| Crystal | Symmetry | Case | Method | Remark | Result | measured |
|---|---|---|---|---|---|---|
| the reaction N2H4* + Cl* → NH2NH* + HCl* on Ir(111) | - | - | harmonic transition-state theory on RPBE//rev-vdW-DF2 | a lower minimum lies just before the saddle | log10 of the forward rate constant in s⁻¹ at 200 °C, per site at unit coverages 7.2; log10 of the forward rate constant in s⁻¹ at 300 °C, per site at unit coverages 8.5; log10 of the forward rate constant in s⁻¹ at 400 °C, per site at unit coverages 9.4 | - |
| gas-phase reaction Rh(hfac)(CO)2 + H2 → RhH(CO)2 + Hhfac | - | hfac: hexafluoroacetylacetonato | transition-state theory on CCSD(T)//PBE0-D3(BJ) | not checked against measurements; the saddle lies below the separated products; oxidative addition wasn't searched | log10 of the reaction frequency per molecule (s⁻¹) in 100 Pa of co-reactant at 200 °C -7.8; log10 of the reaction frequency per molecule (s⁻¹) in 100 Pa of co-reactant at 300 °C -5.6; log10 of the reaction frequency per molecule (s⁻¹) in 100 Pa of co-reactant at 400 °C -4.1 | - |
| N1 Zr1 | Fm-3m | tin impurity atoms dissolved, rich limits from the elemental reference phases or the onset of spontaneous vacancy formation, neglecting secondary compound phases | RPBE on r2SCAN geometries | the same calculation in r2SCAN missed its lab check | activation energy for N-vacancy-mediated diffusion at equilibrium under Zr-rich conditions, referenced to the most stable site 3.68 eV; equilibrium activation energy Q for diffusion via N vacancies in the N-rich limit, measured from its lowest-energy site 9.59 eV | - |
| Ge3 Ni5 | C2/c | r2SCAN-optimized geometry, lattice parameters a > b > c | PBEsol | - | resistivity-mean free path product ρλ in the constant-λ approximation (from the orientationally averaged conductivity) 13.8 ×10⁻¹⁶ Ω m² | - |
| gas-phase reaction PMe3 + NH3 → PMe2(NH2) + CH4 | - | - | ωB97M(2)//PBE0-D3(BJ) | not checked against measurements | ΔrH(298 K) -21.8 kJ mol⁻¹ | - |
| gas-phase dissociative ionization e⁻ + InMe2(NH3) → InMe(NH3) + CH3⁺ + 2 e⁻ | - | - | ωB97M-V//ωB97X-D3(BJ) | not checked against measurements | 0 K thermochemical limit for the reaction 11.03 eV | - |
| gas-phase dissociative electron attachment e⁻ + HtBu-amd → tBu-amd⁻ + H | - | parent molecule: N,N'-di-tert-butylacetamidine | B2GP-PLYP-D3(BJ)//ωB97X-D3(BJ) | not checked against measurements | 0 K thermochemical limit for the reaction 2.14 eV | - |
| Pd3Bi | Pmma | axes c < b < a | r2SCAN | - | lattice constant a 9.486 Å; cell length b 5.803 Å; unit-cell parameter c 5.023 Å | a = 9.393, b = 5.752, c = 4.954 Å (cell quoted from ICSD entry 58839, on the paper's own axes) |
| CH3O_ads → HCHO_ads + H_ads on silicon-terminated CoSi2(111) | - | - | rev-vdW-DF2 | not checked against measurements | surface reaction energy ΔE, each adsorbate in its own cell 0.45 eV | - |
| gaseous c-C3H6 | - | name: cyclopropane | binary-encounter-Bethe (BEB) theory on Hartree-Fock orbitals with an ωB97M-V threshold | not checked against measurements | energy of the electron-impact ionisation cross-section maximum 74 eV | - |
| amorphous In-Ga-Zn oxide (In:Ga:Zn = 1:2:1) | - | O atom (bonded to 1 In, 2 Ga and 1 Zn; 3.87 Å from the defect) at an O vacancy (charge +2; the missing O was bonded to 1 In, 1 Ga and 1 Zn; nearest metals Zn at 2.1 Å, Ga at 2.7 Å, In at 2.9 Å, Zn at 3.4 Å and Ga at 3.5 Å) | r2SCAN | such values missed their lab check; a learned potential made the glass; includes a lasting rearrangement of the glass | oxygen-17 quadrupolar coupling C_Q 4.71 MHz; asymmetry parameter η of the electric field gradient tensor 0.39 | - |
| wurtzite AlN with La on 16.7% of the cation sites | - | (0001) film at -2% biaxial strain, one quasi-random Al40La8N48 cell | r2SCAN | not checked against measurements | a 3.186 Å; c lattice parameter 5.269 Å | - |
| substitutional Si on the Se site in freestanding 1T-PtSe2 monolayer | - | - | r2SCAN+rVV10 | - | stable charge state at midgap Fermi level 0.00 e | - |
| InGaZnO4 (space group R3m) with 4% Ti substitution on the Ga sublattice (4.9×10²⁰ cm⁻³) | - | layered Ga/Zn ordering, periodically repeated neutral impurities, r2SCAN lattice of the pure host crystal, spin-orbit coupling not included | LAK on r2SCAN geometries | not checked against measurements | valence-band shift ΔE_v relative to the undoped crystal, aligned at the host cores -0.020 eV; band-unfolding weight of the VBM state 96 %; titanium character of the valence band edge 0.1 %; doping-induced conduction band edge shift (aligned at the host cores) 0.027 eV; spectral weight retained by the conduction band edge 99 %; Ti-projected weight of the conduction-band edge 0.3 % | - |
| free-standing monolayer 2H-MoS2 with N replacing S next to a vacancy of S in the opposite S plane | - | - | HSE06 | not checked against measurements | neutral formation energy from N2 gas and α-S 4.18 eV | - |
| bare Ru(0001) | - | MoO2Cl2 adsorbed on a full inhibitor layer of (dimethylamino)trimethylsilane (bound by SiMe3(NMe2) → SiC5H14N* + ½ H2; 1.9 per nm²), less one molecule per cell,, 1.57 nm² cell | transition-state theory on optB88-vdW//r2SCAN+rVV10 | not checked against measurements; with estimated vibrations | Arrhenius activation energy E_a,des for desorption of the intact molecule, T = 400 °C 3.00 eV; 250 °C rate constant for desorption as the intact molecule, as log10(k/s⁻¹) -11.6; 400 °C rate constant for desorption as the intact molecule, as log10(k/s⁻¹) -5.1; 550 °C rate constant for desorption as the intact molecule, as log10(k/s⁻¹) -1.0 | - |
| bare monoclinic ZrO2(-111) | - | surface Zr atom (bonded to 6 O, and to Cl of the adsorbate; 1.3 Å below the adsorbate-free surface's top heavy atom; one of 3 alike) beside reacted SiH2Cl2 (split into ClH2Si (on O and Zr) and Cl (on Zr)), coverage 0.75 per nm² | r2SCAN ΔSCF on r2SCAN+rVV10 geometries | its lab check passed, but had no case like this; its calibration, in a metal, may not carry over; other products may be lower; less sure for a transition metal in a compound | Zr 3d5/2 binding energy (referenced to the vacuum level of the adsorbate-free surface, calibrated to one measured line) 186.80 eV | - |
| Al2 Cu1 | I4/mcm | C_i-O_i defect pair, θ structure, 96-site supercell, solute spacing 4.82 Å, coordination shells sharing no host atom, 4 Al around C, 4 Al around O | RPBE on rescaled r2SCAN geometries | not checked against measurements; may not be converged with the k-mesh | binding energy (positive for attraction) 0.001 eV | - |
| gaseous TeOCl⁺ | - | singlet, cation of: chlorooxotellurium | ωB97X-D3(BJ) | - | q_Hirshfeld(Te) 1.07 e; q_Hirshfeld(O) -0.18 e; q_Hirshfeld(Cl) 0.12 e | - |
| amorphous indium gallium zinc oxide with an atomic ratio of In:Ga:Zn = 2:1:2 | - | hydroxyl's O at interstitial H (charge -1; with two electrons trapped on metals) | LAK ΔSCF on r2SCAN geometries | a learned potential made the glass; without the cell's charged background, about 0.2 eV higher per unit of positive charge; most sites may ionize in a larger cell; some sites aren't minima in HSE06; most sites include a lasting rearrangement of the glass; most sites are probably less stable than at charge +1 | average O 1s chemical shift from the mean oxygen binding energy in the defect-free film (16 sites) 1.04 eV; O 1s core-level shift (CLS) from the mean O 1s BE of the defect-free film, minimum across 16 sites 0.09 eV; shift in O 1s core-electron binding energy (ΔCEBE) from the O average of the film without defects, maximum of 16 sites 1.86 eV; O 1s core-level binding energy shift relative to the O average in the defect-free film, averaged over the 3 sites bonded to 2 In and 1 Zn 0.96 eV; O 1s core-level binding energy shift relative to the O average in the defect-free film, averaged over the 3 sites bonded to 1 In and 1 Zn 0.45 eV; O 1s core-level binding energy shift relative to the O average in the defect-free film, averaged over the 3 sites bonded to 1 In and 2 Zn 1.10 eV | - |
| gaseous RuCp(SiH3)(CO)⁺ | - | doublet, cation of: carbonyl(cyclopentadienyl)(silyl)ruthenium | ωB97X-D3(BJ) | - | minimum Ru–C distance between central atom and ligand 1.921 Å; longest Ru(center)–C(ligand) distance 2.283 Å; Ru–Si distance 2.230 Å; carbon–ruthenium–cyclopentadienyl angle 129 deg; carbon–ruthenium–silicon angle 86 deg; ∠Cp–Ru–Si 124 deg | - |
| amorphous InGaZnO4 | - | Zn atom (bonded to 4 O; 3.78 Å from the defect) at interstitial H (charge +1; as a hydroxyl; nearest metals Zn at 2.2 Å, In at 2.6 Å, Ga at 2.7 Å, In at 2.8 Å and Ga at 2.9 Å) | LAK on r2SCAN geometries | such values missed their lab check; a learned potential made the glass | ⁶⁷Zn quadrupolar coupling constant C_Q -13.3 MHz | - |
| a-BN (sp²) | - | reaction B-N + HF → B-F + H-N of one molecule with one B-N bond, single reaction site picked for a low TS: breaking bond 1.48 Å, first shell of attacked B 3 N, first shell of leaving N 3 B, angles to the bond at leaving atom 102° and 143° | transition-state theory on r2SCAN+rVV10 | not checked against measurements; the glass is a bond-switching model; the highest of 2 saddles; the H passes by way of another atom; no tunnelling or back reaction | common logarithm of the preexponential factor A in s⁻¹ (T = 900 °C, zero-point contribution included) 12.1 | - |
| the gas-phase protolysis Al(C2H5)3 + HCl → Al(C2H5)2Cl + C2H6 | - | - | PBE0-D3(BJ)//ωB97X-D3(BJ) | - | reaction enthalpy ΔH_r (298 K) -183.0 kJ mol⁻¹ | - |
| amorphous indium gallium zinc oxide with an atomic ratio of In:Ga:Zn = 1:1:4 | - | In atom (with a share of the trapped electrons; neighbours O at 2.07, 2.09 and 2.27 Å; nearest metal Zn at 2.45 Å; 4.27 Å from the defect) at interstitial H (charge -1; as a hydroxyl; nearest metals Ga at 2.5 Å, Zn at 2.6 Å, Zn at 2.6 Å, In at 2.6 Å and Zn at 2.7 Å) | LAK ΔSCF on r2SCAN geometries | not checked against measurements; a learned potential made the glass; it may ionize in a larger cell; metals trap two of the electrons, and in HSE06 such forms are almost never as stable as charge +1; without the cell's charged background, about 0.2 eV higher per unit of positive charge | In 3d BE shift vs. mean In BE of the defect-free film -0.80 eV | - |
| the aqueous cleavage of the Si-H bond of SiH(SiH3)2-H (a cluster model of silicon) by NH3 | - | 3 further explicit waters, etchant at 1 mol/L, direct path with no adduct | PBE0-D3(BJ)/SMD//B3LYP-D4 | this method missed its lab check; in ωB97M-V/SMD it lies below a neighboring minimum, so is no barrier from that side | TS2 free energy referenced to the free reactants (H-transfer step, T = 25 °C) 139.7 kJ mol⁻¹ | - |
| hydroxylated monoclinic HfO2(001), with 7.6 bridging OH per nm², after adsorbing 7.6 HF per nm² | - | reaction HF(g) → HF(surface, split or whole), 1.05 nm² cell | HSE06//r2SCAN+rVV10 | not checked against measurements; a rebuilt layer, which a real surface needn't reach | ΔE_r averaged over coverage from 0 to this value -1.18 eV; average reaction energy from 5.7 per nm² to this coverage -0.90 eV | - |
| pristine NiAl(110) | - | C atom (bonded to O and Mo, and to Ni and Al of the surface; one of 2 alike) of intact adsorbed Mo(CO)6, coverage 1.08 × 10¹⁴ cm⁻² | r2SCAN+rVV10 | at best metastable, as a reacted form is lower | d(C–O) 1.24 Å; d(C–Mo) 2.22 Å; C(adsorbate)-Ni(surface) bond distance 1.81 Å; C(adsorbate)-Al(surface) bond distance 2.31 Å; height h above the top non-H atom of the adsorbate-free slab 1.6 Å | - |
| tetragonal PbTiO3 | P4mm | P dopant on an O site (PO), Wyckoff 1b site, 1-fold coordinated by Ti, mean neighbour distance 1.76 Å | r2SCAN with HSE06 band edges | this method missed its lab check | lowest thermodynamically stable charge state -1 e | - |
| ordered Ga0.125Al0.875N | Cm | Cr dopant on a Ga site (CrGa), atomically ordered alloy | r2SCAN | - | nearest-neighbour Cr–N distance, charge state 0 1.96 Å; displacement of Cr from the lattice site in charge state 0 0.07 Å; nearest-neighbour Cr–N distance, charge state -1 2.02 Å; displacement of Cr from the lattice site in charge state -1 0.04 Å; nearest-neighbour Cr–N distance, charge state -2 2.09 Å; displacement of Cr from the lattice site in charge state -2 0.13 Å | - |
| interfacial O in the Ir(111)/N-TiN(111) coincidence interface (N-terminated TiN) | - | Γ = 1/1.02 atoms/nm², 16:13 interface supercell, twisted by 13.9°, TiN lattice strained 0.8% and 0.8% | RPBE | not checked against measurements; an idealized interface, with no sites tried inside the TiN | solute binding energy at the most stable site relative to a substitutional site in bulk Ir, negative if bound -2.13 eV | - |
| amorphous In-Zn oxide (In:Zn = 1:5) | - | O atom (bonded to 5 Zn; 3.56 Å from the defect) at interstitial H (charge +1; as a hydroxyl; nearest metals Zn at 2.4 Å, Zn at 2.5 Å, Zn at 2.5 Å, Zn at 2.6 Å and Zn at 2.7 Å) | r2SCAN | not checked against measurements; a learned potential made the glass; includes a lasting rearrangement of the glass; without the cell's charged background, about 0.2 eV higher per unit of positive charge; with the core hole its sign may differ | initial-state ΔBE(O 1s) vs. the O mean in the defect-free film 0.19 eV; initial-state contribution to the O 1s binding energy shift, referenced to the same atom with no defect present 0.08 eV | - |